Simulation summary

We ran DFT-HSE06 on monoclinic MnPt6Ni5 (P2/m, #10) and found that its theoretical electronic band gap is 0.00 eV.
When the (10-10) surface plane of hexagonal Pd5Zn (P-62m, #189) (12.3-Å-thick slab) is calculated with DFT-HSE06, the theoretical electronic band gap is 0.00 eV.
When the (010) surface of HfIn2 (Cmmm) (20.2 Å film) is calculated with DFT-HSE06, the theoretical electronic band gap is 0.00 eV.
We ran HISS on NbB2 (P63/mmc) and found that its theoretical electronic band gap is 0.00 eV. Experiment gives NbB2 (P6/mmm) a band gap of 0 eV (a metal, no gap).